[PBEsol] Ge2Ir3PtSi2 [Pm]: formation energy = -0.57 eV/atom
[PBE] As2Cd2Sr(10-11) surface [P-3m1], 10.2 Å thick film: E_vac − E_CBM = 3.19 eV
[PBEsol] argutite (germania), substitutional P impurity at the O site, 1 out of 16: computed largest Eg near the Fermi energy = 0.432 eV, computed energy gap between occupied and unoccupied states = 0.000 eV [measured: undoped GeO2 (rutile, P42/mnm): band gap = 4.6 eV]
[optB86b-vdW] HfO8Ti3 [Pm], neutral H interstitial, simulation box of 24 atoms: computed largest Eg near the Fermi energy = 3.415 eV, computed energy gap between occupied and unoccupied states = 0.000 eV
[LDA] anti-CdI2-type dititanium oxide(10-10) surface, 12.9 Å thick film: DOS within ~0.2 eV of EF = 0.995 states/eV per atom
[PET-OMat-S+D3(BJ) (machine-learned potential)] Ba3HfO9Ti2 [Pmm2], substitutional K impurity at the Ba site (site 1 of 2), 1 out of 6: substitution energy E_sub = 3.79 eV
[r2SCAN] As4Ga5Sb [Cm], neutral Ga-on-As antisite (site 2 of 4), simulation box of 30 atoms: mean radial displacement of the defect's first coordination shell (positive outward) = -0.030 Å, largest displacement magnitude among host-lattice atoms = 0.074 Å
[PBE] H2LiNa [P4/mmm] (remark: doubtful): electron band mass = 0.47 m0
[HSE06] O8Ti2VZr [C222]: maximum spin magnetic moment on a single atom = 0.794 μB
[PBEsol] AgAl6 [C2/m], substitutional Pb impurity at the Al site (next to 2 Ag and 10 Al), 8.33% Pb-doped: unit-cell edge length a = 9.020 Å, cell length b = 4.386 Å, lattice constant c = 6.358 Å, ⟨dNN⟩ (dopant site, 12-fold coordination) = 3.105 Å, per-atom volume change ΔV/V0 = 8.454 %
[PBE+D4] laitakarite (Bi4Se3), neutral Se vacancy (6-fold site), (0001) biaxial strain ε = +0.8%, 28-atom cell, Bi-rich limit (remark: doubtful: it includes the strain energy of another functional's geometry): defect formation enthalpy ΔHf = 1.56 eV
[PBEsol] AlAs2Ga(11-20) surface [P3m1], 16.0 Å thick film: surface energy σ = 0.68 J/m^2
[LDA] Sb2SeTe2 [Pm], sheet, 2 layers (remark: doubtful): ionization potential = 4.97 eV
[PBEsol] Ge2NiPt [Pmn2_1]: mean atomic volume = 14.7 A^3/atom
[PBE] Al2CS [P3m1], (11-20) surface, 3.5 Å film: surface energy σ = 0.90 J/m^2
[PBE] C2MgNa2O6 [R-3]: unit-cell edge length a = 4.993 Å, lattice constant c = 16.61 Å, density = 2.644 g/cm3, mean NN distance = 1.564 Å, average distance d_avg from Na to the 6 nearest atoms = 2.497 Å [measured: a = 4.946, c = 16.422 Å (diffraction), density = 2.74 g/cm³ (eitelite, X-ray density)]
[PBE+D3(BJ)] In4Ga2Se5S [Cm], sheet, 2 layers (remark: doubtful): E_vac − E_CBM = 4.44 eV
[PBEsol] N2NbTa(11-20) surface [P-6m2], 10.3 Å thick film: surface energy σ = 2.89 J/m^2
[PBEsol] FeS4Ti2(001) surface [C2/m], 10.1 Å thick film (remark: doubtful): work function Φ = 5.04 eV
[PBE] L12-ordered Au3Cu(111) surface, 6.9 Å thick film (remark: doubtful: it includes the strain energy of another functional's geometry): surface energy σ = 0.79 J/m^2
[HSE06@PBE] S5Sb4Se [Cm], two-dimensional structure, 1 ML (remark: doubtful): E_vac − E_CBM = 4.65 eV
[PBEsol] CaMg2Sb2, slab model of the (0001) surface, approximately 8 Å thick: unit-cell edge length a = 4.643 Å, mean NN distance = 2.855 Å, vertical height h between the lowest and highest atoms = 4.993 Å
[MACE-MPA-0 (machine-learned potential)] Heusler Co2GaMn(110) surface [Fm-3m], 6.0 Å thick film: surface energy σ = 1.97 J/m^2
[SevenNet-0 (machine-learned potential)] BaF6Li2Sr [P4/mmm]: shear modulus (VRH average) = 38.73 GPa, Young's modulus (Voigt–Reuss–Hill average) = 97.67 GPa, elastic tensor component C11 = 122.9 GPa, elastic tensor component C12 = 43.22 GPa, elastic tensor component C13 = 39.18 GPa, elastic tensor component C33 = 123.2 GPa
[PBE0@PBE] SnGe2STe2 [Cm], (010) surface, 6.3 Å film: E_vac − E_CBM = 3.72 eV
[revPBE] CuAu-ordered AlGaN2 [P-4m2], substitutional P impurity at the N site, 1 out of 16 (remark: doubtful: it includes the strain energy of another functional's geometry): substitution energy E_sub = 2.80 eV
[HSE06@PBE] SiGe5N8 [Pm], neutral Si-on-Ge antisite (site 5 of 5), 28-atom cell: computed largest Eg near the Fermi energy = 4.108 eV, computed energy gap between occupied and unoccupied states = 4.108 eV
[SevenNet-0 (machine-learned potential)] orthorhombic calcium zirconium oxide(100) surface [Pnma], 5.8 Å thick film: surface energy σ = 1.00 J/m^2
[PBEsol] Fe2Ni2Tl2TeS3 [C2] (remark: not the ground state): density = 7.585 g/cm3, mean NN distance = 2.424 Å, unit-cell edge length a = 5.294 Å, cell length b = 13.44 Å, lattice constant c = 5.302 Å, conventional unit cell angle β = 90.26 degrees
[r2SCAN] A7 antimony: DOS within ~0.4 eV of EF = 0.204 states/eV per atom
[PBEsol] 3R-MoS2 [R3m], sheet, 1 layer: E_vac − E_CBM = 4.39 eV [measured: MoS2 (P63/mmc): electron affinity = 4 eV]
[PBE] FeNi6 [C2/m], (100) surface, 8.2 Å film: DOS within ~0.2 eV of EF = 1.352 states/eV per atom, spin polarization P close to the Fermi level = -74.99 %, maximum spin magnetic moment on a single atom = 2.746 μB